DFT results

| Formula | Space group | Case | Theory | Average volume per atom [Å3/atom] | observed |
|---|---|---|---|---|---|
| monoclinic FeAsO4 | P21/c | - | r2SCAN+rVV10 | 12.3 | volume = 12.36 Å³/atom (diffraction) |
| trigonal Ni-Ag-Sn compound NiAgSn₂ | P3̄m1, no. 164 | - | r2SCAN meta-GGA | 19.8 | - |
| monoclinic ordered Ga₀.₇₅Al₀.₂₅N | Cm, no. 8 | - | r2SCANh | 11.1 | - |
| monoclinic strontium yttrium oxide (Sr₅YO₆) | C2/m, no. 12 | - | r2SCAN meta-GGA | 16.4 | - |
| cubic platinum germanide (Pt₇Ge) | Fm3̄m, no. 225 | - | GGA-PBEsol | 15.0 | - |
| monoclinic lithium vanadium oxide (Li₂V₆O₁₃) | C2/m, no. 12 | - | r2SCAN meta-GGA | 11.0 | volume = 11.09 Å³/atom (293 K, diffraction) |
| tetragonal Nb-Pd-Pt compound NbPd₂Pt | I4/mmm, no. 139 | - | r2SCAN meta-GGA | 15.4 | - |
| hexagonal zirconium titanium nitride (Zr₂TiN) | P6₃/mmc, no. 194 | - | r2SCAN meta-GGA | 16.8 | - |
| cubic V-Re-Ga compound V₆ReGa | Pm3̄, no. 200 | - | r2SCAN meta-GGA | 13.5 | - |
| orthorhombic Sr-Pd-Sn compound SrPd₅Sn₃ | Pnma, no. 62 | - | GGA-PBEsol | 19.4 | - |
| monoclinic sodium silver copper telluride (NaAg₂CuTe₂) | C2/m, no. 12 | - | r2SCAN meta-GGA | 24.9 | - |
| CuMnHfSe4 | Imma | - | r2SCAN meta-GGA | 22.2 | - |
| cubic palladium boride (Pd₃₂B) | Pm3̄m, no. 221 | ISPIN = 1 | r2SCAN meta-GGA | 14.7 | - |
| tetragonal Ni₂La₃Si₂N₃ | I4/mmm, no. 139 | - | r2SCAN meta-GGA | 15.9 | - |
| antifluorite Mg2Ge | Fm-3m | - | B3LYP | 21.9 | - |
| Ga4C3 | R-3m | - | HSE06 hybrid DFT | 12.3 | - |
| monoclinic InAsTe₃ | P2₁/c, no. 14 | - | r2SCAN meta-GGA | 35.1 | - |
| Y3BiTe2 | Immm | - | r2SCAN meta-GGA | 30.1 | - |
| monoclinic gallium aluminum oxide (Ga₄Al₂O₉) | C2/m, no. 12 | - | HSE06 hybrid DFT | 10.1 | - |
| La3Ir3O11 | Pn-3 | - | r2SCAN meta-GGA | 12.6 | volume = 12.60 Å³/atom (diffraction) |
| tetragonal Ba-Ag compound BaAg₁₂ | I4/mmm, no. 139 | - | r2SCAN meta-GGA | 19.8 | - |
| orthorhombic hafnium aluminum carbide (Hf₄AlC₂) | Cmcm, no. 63 | - | GGA-PBEsol | 15.6 | - |
| orthorhombic calcium copper germanide (Ca₂CuGe) | Amm2, no. 38 | - | r2SCAN meta-GGA | 24.6 | - |
| trigonal Zr₉O₂N₄ | P3̄c1, no. 165 | - | GGA-PBEsol | 14.1 | - |